Formula & Symmetry & Case & measured & Method & Remark & Result \\
\hline
trigonal ordered In0.5Sc0.5N & P3m1, No. 156 & - & - & SevenNet-0 (machine-learned potential) & - & min. optical phonon freq. at Γ (imag. as negative) 69.14 cm^-1 \\
trigonal ZrLi2F6 & - & - & - & WC & doubtful & average electron effective mass 4.83 m_0 \\
TiO2 & Pa-3 & on the lattice of SnO2 & unstrained TiO2 (anatase, I41/amd): smallest direct gap 3.98 eV (experiment quoted from earlier work) & MS2 & - & theoretical direct band gap 1.741 eV \\
trigonal ordered AlTe0.5Se0.5 & P3m1, No. 156 & - & - & MACE-MPA-0+D3(BJ) (machine-learned potential) & - & incompressibility 27 GPa \\
alarsite (AlAsO4) & - & - & - & PBEsol & - & average electron effective mass 0.51 m_0 \\
cubic Ni5CoO8 & F-43m, No. 216 & - & - & PBE+U & - & net magnetic moment μ 0.07 μB/atom \\
WRuN2 & P3m1 & at 10 GPa & - & PBEsol & - & atomic volume 9.7 Å³/atom \\
rhombohedral ordered In0.8Ga0.2N & R-3m, No. 166 & - & - & MACE-MPA-0 (machine-learned potential) & - & C44 88.34 GPa; polycrystalline Poisson's ratio ν (Hill average) 0.288; longitudinal wave velocity of the polycrystalline aggregate 6.030 km s⁻¹; vt (polycrystal) 3.293 km s⁻¹; θD from elastic constants 473.6 K \\
tetragonal PbPd2Y2 & P4/mbm, No. 127 & under uniaxial strain of +1% in the [001] direction, other dimensions fixed & - & r2SCAN & doubtful & density of states within about 0.2 eV of the Fermi energy 0.497 states/eV per atom \\
orthorhombic NiHfSi2 & Pmm2, No. 25 & at p = 5 GPa & - & PBEsol & - & a-axis lattice constant 3.698 Å; unit-cell parameter b 12.68 Å; length of lattice vector c 4.779 Å; density ρ 8.694 g/cm³; average nearest-neighbor distance 2.414 Å; minimum first-shell distance around Si 2.308 Å \\
FeSi-type MnSi & - & +1% (001) biaxial strain & - & PET-OMat-S (machine-learned potential) & - & E_strain 2.522 meV atom⁻¹; avg. in-plane stress (+ = tension) 3.425 GPa \\
tetragonal MoZrS5 & I4mm, No. 107 & - & - & PET-MAD-S 1.6 (machine-learned potential) & without LO-TO splitting & top zone-centre optical mode 490 cm^-1 \\